First-principles data

| Formula | Symmetry | Case | Functional | Result | experimental value |
|---|---|---|---|---|---|
| WZ aluminum arsenide | - | H in an interstitial position | r2SCAN, against HSE06's band edges | defect donor level below the conduction band edge 1.48 eV; acceptor ionization energy ΔE_A from the valence band edge 0.92 eV; energy separation between the deepest defect level and the nearest band edge 0.92 eV; formation energy of H_i⁺ at the VBM 1.27 eV | - |
| copper germanate (CuGeO3) | I41/amd, no. 141 | - | r2SCAN+U+rVV10 | V/N 11.2 A^3/atom | CuGeO3 (Pmma): volume = 11.95 Å³/atom (diffraction) |
| Cs2C14As3 | P-1, no. 2 | - | r2SCAN+rVV10 | heat of formation -0.11 eV/atom | - |
| MnBe2P2 | P-3m1 | - | r2SCANh | total magnetic moment per atom 0.00 μB per atom | - |
| Ti25Mo5N29 | P4/m | - | DFT-r2SCAN | V/N 9.7 A^3/atom | - |
| CoW2 | P42/mnm, no. 136 | - | DFT-r2SCAN | heat of formation 0.14 eV/atom | - |
| AlMg14CuO16 | Pmmm, no. 47 | - | derived from HSE06, and from the study of doping limits (r2SCAN, against HSE06's band edges) | energy span from the hole-doping limit to the electron-doping limit -1.26 eV | - |
| YMg3N3 | P-31m | - | DFT-HSE06 | theoretical bandgap energy 2.78 eV | - |
| Ac3CuSiSe7 | P63 | - | r2SCAN+rVV10 | V/N 27.2 A^3/atom | - |
| CdZn2F6 | Pbcn | (010) surface | DFT-r2SCAN | E_surf 0.62 J/m^2 | - |
| Ba5Cr2O7 | Immm | - | DFT-r2SCAN | total magnetic moment per atom 0.00 μB per atom | - |
| Al18Zn2Hf3Mg | Pmm2, no. 25 | - | DFT-r2SCAN | rigidity modulus 61 GPa; modulus of elasticity 151 GPa | - |
| Pt2Ta4C3 | P-3m1, no. 164 | nonmagnetic calculation | DFT-r2SCAN | heat of formation -0.63 eV/atom | - |
| Sn3Mg2O8 | R-3m, no. 166 | - | DFT-r2SCAN | theoretical direct gap E_g^dir 2.80 eV | - |
| Cd3V6C4 | P-31m, no. 162 | (0001) surface | DFT-r2SCAN | WF 4.41 eV | - |
| calcium magnesium orthosilicate olivine | - | (0 1 0) surface | DFT-r2SCAN | ionization potential 3.95 eV | - |
| Pb2InCu | I4/mcm, no. 140 | (0 0 1) surface, slab: large | DFT-r2SCAN | E_ad of H using r²SCAN 0.77 eV | - |
| Ni3Sb | I4/mmm, no. 139 | - | DFT-r2SCAN | maximum local moment m_max 0.18 μ_B; saturation magnetisation μ_0M_s 0.00 T; absolute spin polarisation at the Fermi level 5 % | - |
| PdCa27C26Se9 | P3m1, no. 156 | - | B3LYP | heat of formation -0.77 eV/atom | - |
| HgBaTe2 | Pca21, no. 29 | (0 1 0) surface | r2SCAN+rVV10 | ionization potential 5.74 eV | - |
| bismuth uranate (Bi2UO6) | P-3m1, no. 164 | - | DFT-r2SCAN | rigidity modulus 54 GPa; modulus of elasticity 145 GPa | - |
| FeSi-type osmium monosilicide | - | elements: metals | DFT-r2SCAN | lowest E_f (antisite pair) 1.91 eV | - |
| V2NpO6 | C2/m, no. 12 | - | DFT-HSE06 | heat of formation -2.96 eV/atom | - |
| VNbO5 | P4/n, no. 85 | - | r2SCAN+rVV10 | heat of formation -2.74 eV/atom | - |